Crystal, Symmetry, Case, measured, Functional, Remark, Result
monoclinic Li2O2, "C2/m, no. 12", -, Li2O2 (P63/mmc): volume = 8.37 Å³/atom (diffraction), DFT-r2SCAN, -, volume 8.8 Å³ per atom
tetragonal Bi2OSe2, "P4/nmm, no. 129", "temperature: 600, bands: hse06, carriers: electrons, doping: 19", -, strained cells' stresses (r2SCAN+rVV10), -, "longitudinal modulus, as AMSET was given it 97 GPa"
orthorhombic FFeO, "Pmn21, no. 31", -, -, DFT-r2SCAN, -, formation energy -2.11 eV per atom
tetragonal O5TiW, "P4/n, no. 85", -, -, "r2SCAN+U, of the electrons alone, at long wavelengths", -, birefringence 0.321; refractive index 2.194
orthorhombic Cu2O5Y2, "Pnma, no. 62", -, -, r2SCAN+U, -, calculated Kane energy of the transition across the least direct gap 0.00 eV; calculated height of the onset of absorption above the band gap 0.12 eV; birefringence at 589 nm 0.130; refractive index at 589 nm 2.36
YAg3Te3, R3m, -, -, evGW0, -, calculated band gap 1.07 eV
Sn18Ge5, I-43m, temperature: 300, -, "Boltzmann equation in PET-MAD, on a structure that the potential relaxed and DFT didn't", -, "mean lattice thermal conductivity at 300 K by the Boltzmann equation in a learned potential 4.79 W/(m K); lattice thermal conductivity in its best direction at 300 K by the Boltzmann equation in a learned potential 4.79 W/(m K); lattice thermal conductivity in its worst direction at 300 K by the Boltzmann equation in a learned potential 4.79 W/(m K); ratio of the best direction's lattice thermal conductivity to the worst's at 300 K by the Boltzmann equation in a learned potential 1.00; mean lattice thermal conductivity with one isotope of each element at 300 K by the Boltzmann equation in a learned potential 4.85 W/(m K); mean width of the phonons, as a share of their frequency, at 300 K by the Boltzmann equation in a learned potential 1.11 %"
orthorhombic CsCuMgTe3, "Cmcm, no. 63", -, -, optB86b-vdW, -, density 5.57 g/cm³; energy above competing phases 113 meV/atom; states at Fermi level 0.29 per eV per atom
orthorhombic Al2GaLiO5, "Ima2, no. 46", (001) face, -, DFT-r2SCAN, -, surface energy 1.04 J/m²
hexagonal B2C2OTi4, "P-6m2, no. 187", -, -, DFT-r2SCAN, -, magnetic moment 0.00 μB per atom
MgWO4, C2/m, -, "MgWO4 (wolframite, P2/c): band gap = 4.06 eV (direct, optical absorption)", r2SCANh, -, calculated band gap 3.98 eV
cubic HoLiS2, "Fd-3m, no. 227", -, -, r2SCAN+rVV10, -, volume 20.0 Å³ per atom
hexagonal B4CrNO6, "P63/m, no. 176", -, -, r2SCAN+U, -, shear modulus 89 GPa; Young's modulus 226 GPa
cubic Hf3N4, -, -, "band gap = 1.8 eV (cubic Th3P4 type, nearly direct; spectroscopy combined with theory, soft X-ray spectroscopy)", DFT-HSE06, -, calculated band gap 1.95 eV
triclinic AlCdCuHgTe5Zn, "P1, no. 1", -, -, r2SCAN+rVV10, -, bulk modulus 50 GPa
rhombohedral CdGe6Te7, "R3m, no. 160", -, -, r2SCAN+rVV10, -, calculated band gap 0.33 eV
rhombohedral O8W3Zn2, "R3m, no. 160", -, -, r2SCAN+U, -, volume 11.5 Å³ per atom
CsRb4GeAs3, Pnma, -, -, DFT-HSE06, -, magnetic moment 0.00 μB per atom
RbFe3Te3, P21/m, -, -, DFT-r2SCAN, -, volume 26.6 Å³ per atom
orthorhombic Li2Nb5Pd, "Cmmm, no. 65", -, -, DFT-r2SCAN, -, magnetic moment 0.00 μB per atom
W5B2C4, P63/mmc, (20-23) surface, -, DFT-r2SCAN, -, surface energy 3.92 J/m²
orthorhombic MoS4Tl2, "Pnma, no. 62", -, -, r2SCAN+rVV10, -, calculated least direct gap 1.87 eV
BiMg2O4, Fd-3m, -, -, DFT-r2SCAN, -, shear modulus 44 GPa; Young's modulus 119 GPa
trigonal CuZn2, "P-3m1, no. 164", -, -, r2SCAN+rVV10, -, magnetic moment 0.00 μB per atom
weberite-type O7TaY3, "C2221, no. 20", (011) face, -, DFT-r2SCAN, -, surface energy 0.94 J/m²
trigonal Ba5Nb4O15, "P-3m1, no. 164", -, -, DFT-r2SCAN, -, density 6.24 g/cm³; energy above competing phases -42 meV/atom; cohesive energy 6.48 eV/atom
rhombohedral CdGa4P4S, "R3m, no. 160", -, -, DFT-r2SCAN, -, density 4.30 g/cm³; energy above competing phases 21 meV/atom; cohesive energy 3.45 eV/atom
orthorhombic Au5Si3, "Cmmm, no. 65", -, -, DFT-r2SCAN, -, formation energy 0.06 eV per atom
orthorhombic O2Si, "Pna21, no. 33", -, -, DFT-r2SCAN, -, magnetic moment 0.00 μB per atom
corundum-type In2O3, -, "temperature: 900, bands: hse06, carriers: electrons, doping: 19", -, "AMSET without the carriers' screening of phonons (r2SCAN's bands fitted to HSE06's, with spin-orbit coupling)", -, Seebeck coefficient with 10¹⁹ electrons per cm³ at 900 K by AMSET -229 μV/K; peak power factor with electrons at 900 K by AMSET 3.1 μW/(cm K²); peak power factor with electrons at 900 K by AMSET along the best axis 3.1 μW/(cm K²); ratio of the best axis's peak power factor with electrons at 900 K by AMSET to the worst axis's at that doping 1.0; peak figure of merit with electrons at 900 K for an assumed lattice 0.22
hexagonal N6Ta4Ti, "P6322, no. 182", -, -, DFT-PBEsol, -, bulk modulus 301 GPa
AgIn3Sb2Te2, P-4m2, -, -, HSEsol, without LO-TO splitting, highest zone-center phonon 189 cm⁻¹